First-principles data

MnU(310) slab [Fd-3m] by r2SCAN meta-GGA -> specific surface energy 2.08 J/m2
HgRh4Y3(11-20) slab [R-3m] by DFT (PBEsol) -> specific surface energy 1.42 J/m2
Al2BaSb2O7 [R32] by HSE06 hybrid DFT -> κL along the highest-κL direction (BTE, HSE06, 300 K) 3.16 W/m·K
Pd5Ni4 [Immm] by r2SCAN+rVV10 -> heat of formation 0.02 eV atom⁻¹
CuRuY [Pnma] by r2SCAN meta-GGA -> heat of formation -0.08 eV atom⁻¹
GeSiO4 [I-4] by AMSET without the carriers' screening of phonons (r2SCAN's bands fitted to HSE06's, with spin-orbit coupling) -> AMSET electron drift mobility at T = 600 K 13 cm²/(V s), AMSET power factor at 600 K and optimal electron doping 1.6 μW/(cm K²), thermoelectric power from AMSET for 10¹⁹ electrons/cm³ at 600 K -276 μV/K, peak n-type ZT at 600 K with an assumed lattice thermal conductivity 0.09, electron mobility μe at 600 K along the second-highest-mobility axis (AMSET) 13 cm²/(V s), 1/τ_POP (electrons, pure crystal, 600 K) 225.7 per ps
FeCo3B4 [Pm] by r2SCAN meta-GGA (remark: the magnetic order is undecided) -> largest atomic magnetic moment 1.68 μB, Js 0.20 T, modulus of the electron spin polarization P(EF) 52 %, energy of the lowest non-ferromagnetic order relative to the ferromagnetic state 0.0 meV per magnetic atom
FeBaF4 [Cmc21] by r2SCAN+U -> atomic volume 15.2 A^3/atom [experiment: volume = 15.33 Å³/atom (diffraction)]